{"compound": "MoCo₅", "space_group": "Cmmm", "system": "+1.5% biaxial strain parallel to (100)", "method": "r2SCAN", "unit-cell edge length a [Å]": 3.455, "cell parameter along the b axis [Å]": 11.10, "c [Å]": 3.586, "density [g/cm^3]": 9.434, "average nearest-neighbor distance [Å]": 2.463, "d_min(Mo–first shell) [Å]": 2.490}
{"compound": "PbMg₅Se₄Te₂", "space_group": "P3m1", "method": "EV93", "harmonic mean of the directional hole effective masses [mₑ]": 0.593}
{"compound": "V₄HfSiN₂", "space_group": "P-6m2", "method": "PBEsol+DMFT", "theoretical band gap [eV]": 0.0}
{"compound": "Ta4N5", "space_group": "I4/m", "method": "vdW-DF-cx", "near-Fermi-level density of states (DOS, window half-width ≈ 0.2 eV) [states/eV per atom]": 0.175}
{"compound": "NbW₂S₆", "space_group": "Cm", "method": "optB88-vdW", "remark": "doubtful: it includes the strain energy of another functional's geometry", "E_f [eV/atom]": -1.1}
{"compound": "Li₂CuTaSe₂S₂", "space_group": "Fmm2", "method": "r²SCAN+SOC", "theoretical smallest direct gap [eV]": 1.544}
{"compound": "O3-LiCrO₂", "system": "uniaxial ε_[0001] = +1.6%, ε_⊥ = 0", "method": "r2SCAN", "remark": "not the ground state", "harmonic mean of the directional hole effective masses [mₑ]": 3.590, "max. atomic spin moment m_s [μ_B]": 2.873, "E_strain [meV/atom]": 1.235, "uniaxial stress (tension positive) [GPa]": 3.347, "expt.": "unstrained LiCrO2 (R-3m): ordered moment = 2.68 μB (for Cr, give or take 0.13)"}
{"compound": "Pb₂STe", "space_group": "Pmc2₁", "method": "HLE17", "theoretical smallest direct gap [eV]": 0.746}
{"compound": "moganite (SiO₂)", "space_group": "C2/c", "system": "+0.8% biaxial strain parallel to (010)", "method": "HSE06", "theoretical smallest direct gap [eV]": 7.920, "expt.": "unstrained SiO2 (P42/mnm): optical gap = 8.75 eV (single crystal, 290 K, optical absorption threshold)"}
{"compound": "C₂₂H₁₄N₂", "space_group": "P2₁/c", "method": "rVV10", "lowest optical-branch frequency at the BZ center (negative for an imaginary mode) [cm-1]": 38.39}
{"compound": "InSbS₂", "space_group": "R3m", "method": "HSEsol", "theoretical band gap [eV]": 0.7}
{"compound": "ZnAl4As4Se", "space_group": "R3m", "method": "SG4", "E_f [eV/atom]": -0.4}
{"compound": "DyFe3B2", "space_group": "P6/mmm", "system": "+4.5% shear strain between [11-20] and [0001]", "method": "PET-OMat-S (machine-learned potential)", "E_strain [meV/atom]": 8.530, "stress in shear [GPa]": 5.371}
{"compound": "CoSn₂", "space_group": "I4/mcm", "system": "+3% axial strain in the [100] direction", "method": "LDA", "near-Fermi-level density of states (DOS, window half-width ≈ 0.2 eV) [states/eV per atom]": 0.537}
{"compound": "Cd₂CrAl₃O₈", "space_group": "R-3m", "method": "HSE06", "unit-cell edge length a [Å]": 5.914, "c [Å]": 14.86, "density [g/cm^3]": 5.376, "average nearest-neighbor distance [Å]": 1.965, "d_min(Cr–first shell) [Å]": 2.012, "distance from Cr to its farthest first-shell neighbor [Å]": 2.012}
{"compound": "La2Ru3CoAl4", "space_group": "P-4m2", "method": "PET-OMat-S (machine-learned potential)", "lowest optical-branch frequency at the BZ center (negative for an imaginary mode) [cm-1]": 65.10}
{"compound": "Hg2Al3GaTe8", "space_group": "C2", "method": "PET-OMAD-S (machine-learned potential)", "lowest optical-branch frequency at the BZ center (negative for an imaginary mode) [cm-1]": 29.38}
{"compound": "C2H4Sb4", "space_group": "P21/c", "method": "optB88-vdW", "near-Fermi-level density of states (DOS, window half-width ≈ 0.4 eV) [states/eV per atom]": 0.149}
{"compound": "Ba2RhPdSn4", "space_group": "Amm2", "system": "-1.5% biaxial strain in the (100) plane", "method": "vdW-DF-C09", "remark": "doubtful: the k-mesh, or the interpolation on it, may be too coarse", "near-Fermi-level density of states (DOS, window half-width ≈ 0.2 eV) [states/eV per atom]": 0.449}
{"compound": "Hf₃Zr₃GeSi₂", "space_group": "P-62m", "system": "using the Hf₃Ti₃GeSi₂ cell parameters", "method": "PBEsol", "elastic stiffness constant C33 [GPa]": 266.1, "elastic stiffness constant C44 [GPa]": 109.9, "isotropic Poisson ratio (VRH)": 0.328, "longitudinal wave velocity of the polycrystalline aggregate [km s⁻¹]": 5.600, "transverse elastic wave velocity in the polycrystal [km s⁻¹]": 2.833, "elastic-constant Debye temperature T_D [K]": 368.2}
{"compound": "Mo₂W₂S₇Te", "space_group": "P3m1", "method": "rev-vdW-DF2", "theoretical band gap [eV]": 0.4}
{"compound": "SrLa₂RuO₆", "space_group": "R-3", "method": "PBEsol", "E_f [eV/atom]": -2.6}
{"compound": "Hf2Si", "space_group": "P-62m", "method": "r2SCAN", "bulk modulus [GPa]": 145}
{"compound": "Ag₂ZnSiTe₄", "space_group": "I-4", "system": "using the Na₂ZnSiTe₄ cell parameters", "method": "PET-OMat-S+D3(BJ) (machine-learned potential)", "G_Hill [GPa]": 7.35, "Hill Young's modulus E_H [GPa]": 19.81, "elastic stiffness constant C11 [GPa]": 50.00, "elastic stiffness constant C12 [GPa]": 12.26, "elastic stiffness constant C13 [GPa]": 14.69, "elastic stiffness constant C33 [GPa]": 23.80}
{"compound": "C₁₀H₁₈Br₂N₄S₂Sn", "space_group": "P-1", "system": "external pressure of 6 GPa", "method": "r²SCAN+D3(BJ)", "remark": "doubtful: the cells may differ in a second way, such as a distortion that only some of them made, so their differences needn't come from the stated change; without LO-TO splitting", "highest phonon wavenumber at q = 0 (without LO–TO splitting) [cm-1]": 3396}
{"compound": "CsKTeSe", "space_group": "P3m1", "method": "PBEsol", "remark": "doubtful", "harmonic mean of the directional hole effective masses [mₑ]": 1.506}
{"compound": "delafossite PtCoO₂", "system": "-2% axial strain in the [1-100] direction", "method": "HSE06", "theoretical band gap [eV]": 0.0, "expt.": "unstrained PtCoO2 (delafossite 3R, R-3m): band gap = 0 eV (metallic, no gap)"}
{"compound": "V₂Co₃", "space_group": "Cmcm", "method": "PBEsol+SOC", "near-Fermi-level density of states (DOS, window half-width ≈ 0.2 eV) [states/eV per atom]": 1.131}
{"compound": "Sn₃Ge₃Si₂", "space_group": "R3m", "method": "optB88-vdW", "near-Fermi-level density of states (DOS, window half-width ≈ 0.2 eV) [states/eV per atom]": 0.115}
{"compound": "Mn₃Cu₃Se₈", "space_group": "R-3m", "system": "all spins aligned parallel", "method": "LDA", "net spin moment [μ_B/atom]": 0.5}
{"compound": "SrAuAs", "space_group": "P-6m2", "method": "PBEsol", "volume per atom [A^3/atom]": 24}
{"compound": "CBrN", "space_group": "Imm2", "method": "HSE03", "m_e* [mₑ]": 0.75}